- Rb₂GeH₆ (space group Fm3̄m, #225): DFT-r2SCAN theoretical density 3.01 g/cc, formation energy ΔE_cp relative to the most competing phases 72 meV atom⁻¹, atomisation energy per atom 2.25 eV/atom
- KCoF4 (space group R3m): DFT-HSE06 enthalpy of formation -2.49 eV/atom
- Sr₂MgUO₆ (space group I4/m, #87): DFT-PBE theoretical density 6.27 g/cc, formation energy ΔE_cp relative to the most competing phases 33 meV atom⁻¹, atomisation energy per atom 6.01 eV/atom
- CsCdAs (space group P6₃/mmc, #194), start: r²SCAN: G0W0 from r2SCAN minimum direct gap from r²SCAN-based G₀W₀ 0.45 eV, offset of the smallest direct gap above the band gap in G0W0 starting from r2SCAN 0.00 eV
- CsKMg₂F₆ (space group Fm3̄m, #225): r2SCAN+rVV10 magnetic moment per atom 0.00 μ_B/atom
- AgCuF₄ (space group P2₁/c, #14): DFT-r2SCAN largest atom-resolved magnetic moment 0.87 Bohr magnetons, magnetisation μ_0M 0.00 T, FM stabilisation energy against the most favourable competing order -2 meV per magnetic atom
- wurtzite-kesterite Cu₂ZnSnS₄: r2SCAN+rVV10 enthalpy of formation -0.57 eV/atom [measured: Cu2ZnSnS4 (I-4): formation enthalpy -467.6 kJ/mol]
- Cs3Fe2Cl9 (space group R3m): r2SCAN+rVV10 enthalpy of formation -1.78 eV/atom
- perovskite KCoF3 (space group Pm-3m), start: HSE06: G0W0 from HSE06 G₀W₀(HSE06) fundamental gap 7.62 eV, smallest same-spin direct gap from G0W0 on top of HSE06 7.67 eV, spin splitting of the conduction band edge (HSE06+G0W0) 0.00 eV, VBM exchange splitting ΔE_ex (G₀W₀/HSE06) 0.00 eV
- Ca₃Ge₂O₄Te₃ (space group R3m, #160): DD-r2SCANH with spin-orbit coupling calculated bandgap 2.69 eV
- MgBe(SO₄)₂ (space group C2, #5): DFT-r2SCAN cell volume per atom 13.5 Å^3/atom
- UHfTc₂ (space group Fm3̄m, #225): DFT-PBE largest atom-resolved magnetic moment 1.22 Bohr magnetons, magnetisation μ_0M 0.21 T, modulus of the electron spin polarization P(E_F) 71 %, FM stabilisation energy against the most favourable competing order 4 meV per magnetic atom